formula & symmetry & system & measured & theory & remark & result \\
\hline
pyrite-type ZnSe2 & - & [110] axis strained uniaxially by -2% & - & PET-OMat-S (machine-learned potential) & - & strain-induced change in total energy 1.863 meV atom⁻¹; tension-positive uniaxial stress -1.423 GPa \\
SrCaHf2O6 & P4/mmm & - & - & DFT (PBEsol) & - & electron effective mass m* 0.47 m₀ \\
NaK3O2 & Pn-3m & pressure: 4 GPa & - & DFT (PBEsol) & - & mean atomic volume 17.9 A^3/atom \\
Ag2CrTi2 & I4/mmm & pressure: 7.5 GPa & - & DFT (PBEsol) & - & net magnetization 0.74 Bohr magnetons per atom \\
Ti2PdMnO6 & R3 & - & - & PET-OMat-S (machine-learned potential) & without LO-TO splitting & top zone-centre optical mode 646 cm-1 \\
Cu7InO4 & C2/m & biaxially strained by -1% in the (001) plane & - & DFT (r2SCAN) & - & mean atomic volume 14.1 A^3/atom \\
Sn3GeTe4 & Pm-3m & - & - & DFT (r2SCAN) & doubtful: it includes the strain energy of another functional's geometry & formation enthalpy -0.17 eV atom⁻¹ \\
NbInS4 & P-6m2 & biaxially strained by +0.8% in the (0001) plane & - & PBE+D3(BJ) & - & mean atomic volume 20.2 A^3/atom \\
AlLaMgO4 & I4mm & - & - & DFT (PBE) & doubtful: it includes the strain energy of another functional's geometry & formation enthalpy -2.30 eV atom⁻¹ \\
θ-Al2O3 & C2/m & pressure: 5 GPa & - & optB88-vdW & - & orientationally averaged effective hole mass (harmonic average) 3.572 m₀ \\
PbS & - & isolated sheet & - & DFT (r2SCAN) & - & electron effective mass m* 0.17 m₀ \\
Ti2Cl3Br3 & Pm & - & - & PBE+D3(BJ) & - & mean atomic volume 26.0 A^3/atom \\
stannite SnHgCu2Se4 & - & - & density = 6.47 g/cm³ (tetragonal, experimental density), a = 5.818 Å (tetragonal) & DFT (PBEsol) & - & D_calc 6.521 g/cm³; average nearest-neighbour interatomic distance 2.455 Å; lattice parameter a 5.829 Å; c-axis lattice parameter 11.43 Å; average distance from the Hg site to its 4 nearest neighbors 2.668 Å \\
Sn3C2Ge & I-4m2 & [110] axis strained uniaxially by -1% & - & DFT (PBE) & - & strain-induced change in total energy 0.688 meV atom⁻¹; tension-positive uniaxial stress -0.864 GPa \\
Hg2SSe & P-4m2 & [001] axis strained uniaxially by +1% & - & DFT (PBEsol) & - & lowest optical-branch frequency at the BZ center (negative for an imaginary mode) 18.63 cm-1 \\
Co3N4 & Fd-3m & on the lattice of Co3O4 & - & DFT (PBE) & doubtful & average nearest-neighbour interatomic distance 1.881 Å; average distance from the N site to its 4 nearest neighbors 1.940 Å \\
InSc2YN4 & P4mm & - & - & GW (G₀W₀@PBEsol) & - & theoretical band gap E_g 1.26 eV \\
BiSbO4 & Cmmm & at 8 GPa & BiSbO4 (C2/c) at ambient pressure: volume = 12.86 Å³/atom (293 K, diffraction) & DFT (PBEsol) & - & mean atomic volume 13.6 A^3/atom \\
Sn4GeSeTe4 & R3m & constrained to the Pb4GeSeTe4 lattice & - & PW91 & - & orientationally averaged effective hole mass (harmonic average) 0.141 m₀ \\
ScIn3N4 & Pm & constrained to the In3AlN4 lattice & - & hybrid DFT (HSE06) & - & theoretical minimum direct band gap 1.944 eV \\
orthorhombic tridymite (SiO2) & C2221 & biaxially strained by +2% in the (100) plane & unstrained SiO2 (C2221): volume = 15.08 Å³/atom (diffraction) & PET-OMAD-S (machine-learned potential) & - & mean atomic volume 16.2 A^3/atom \\
FeCu2SSe2 & P3m1 & [11-20] axis strained uniaxially by -1% & - & PET-OMat-S (machine-learned potential) & - & mean atomic volume 18.5 A^3/atom \\
ilmenite-type NbNaO3 & R-3 & - & NbNaO3 (Pbcm): band gap = 3.48 eV & DFT (PBEsol) & - & theoretical band gap E_g 4.17 eV \\
hcp Ni & - & - & - & DFT (PBE) & doubtful: it includes the strain energy of another functional's geometry & energy relative to bcc -72.68 meV atom⁻¹ \\
In2AuNi & P2/m & biaxially strained by -1.5% in the (100) plane & - & DFT (PBE) & doubtful & strain-induced change in total energy 2.888 meV atom⁻¹ \\
GaAlN2 & C2/m & - & - & HSE06@PBE & - & theoretical minimum direct band gap 3.222 eV \\
simple cubic Sb & - & pressure: 1 GPa & - & LAK & - & average electron speed at the Fermi level 16.20 10⁵ m/s \\
L12 Ni3Pt & Pm-3m & +2.25% biaxial strain in the (001) plane, other dimensions held & - & DFT (PBE) & - & average nearest-neighbour interatomic distance 2.613 Å; shortest Ni nearest-neighbour distance 2.613 Å; longest center-to-vertex distance in the Ni coordination polyhedron 2.642 Å \\
Ti7PdSi8 & Pm & - & - & MACE-MPA-0 (machine-learned potential) & - & bulk modulus B 135 GPa \\
LiSi & Immm & - & - & PW91 & - & theoretical band gap E_g 0.00 eV \\
IrCuAl4 & P4/mmm & - & - & revPBE & - & density of states within about 0.2 eV of the Fermi energy 0.415 states/eV per atom \\
CuAlTe2 & P3m1 & +1% biaxial strain in the (0001) plane, other dimensions held & - & DFT-LDA & - & lowest optical-branch frequency at the BZ center (negative for an imaginary mode) 31.93 cm-1 \\